Simulation summary

crystal, space group, case, measured, functional, remark, result
AlB2-type niobium diboride, P6/mmm, "ε_[0001] = +0.5%, uniaxial", -, MACE-MPA-0 (machine-learned potential), -, softest optical mode frequency at q = 0 (negative if unstable) 351.8 1/cm
WNbGeSi3, P4mm, -, -, r2SCAN, doubtful, phonon contribution to the basal-plane electrical resistivity at 300 K 13.56 μΩ·cm
L12 scandium trialuminide, Pm-3m, -, -, optB88-vdW, -, mean atomic volume 17 Å^3/atom
antimony monoiodide, P63/mmc, -, -, LDA, -, mean atomic volume 29 Å^3/atom
CuPt-ordered InAlP2, R3m, -, -, GFN1-xTB (tight binding), -, mean atomic volume 24 Å^3/atom
SrGaSnH, P3m1, -, -, PBEsol, doubtful, mean nearest-neighbor separation 2.173 Å
hcp cadmium metal, -, pressure: 2 GPa, Cd (P63/mmc) at ambient pressure: volume = 21.59 Å³/atom (diffraction), PBEsol, -, mean atomic volume 21 Å^3/atom
γ-TiCu, P4/nmm, "+3% biaxial strain in the (001) plane, other dimensions held", -, PET-OMat-S (machine-learned potential), -, strain energy 20.53 meV/atom; mean in-plane stress σ∥ (positive = tensile) 7.248 GPa
AgIn3, P-3m1, -, -, PBEsol, -, formation energy from the elements 0.0 eV atom⁻¹
TaSiC2, P-4m2, -, -, PBEsol, -, stiffness matrix element C13 148.5 GPa; stiffness matrix element C33 340.1 GPa; stiffness matrix element C44 63.41 GPa; Drude plasma energy ħω_p averaged over directions 4.688 eV; intraband plasma frequency ωp (E ∥ ab) 5.075 eV; c-axis unscreened plasma energy 3.796 eV
hcp rhenium, -, pressure: 5 GPa, Re (P63/mmc) at ambient pressure: resistivity = 18.7 μΩ cm (293 K), PBEsol, -, room-temperature resistivity 12 μΩ·cm
titanium mononitride, -, "ε = +2% along [111], all other strain components zero", -, r2SCAN, -, basal-plane ρλ 5.972 10⁻¹⁶ Ω m²; ρ × λ parallel to the c axis 6.321 10⁻¹⁶ Ω m²; strain energy 6.125 meV/atom; applied uniaxial stress (σ > 0 for tension) 10.36 GPa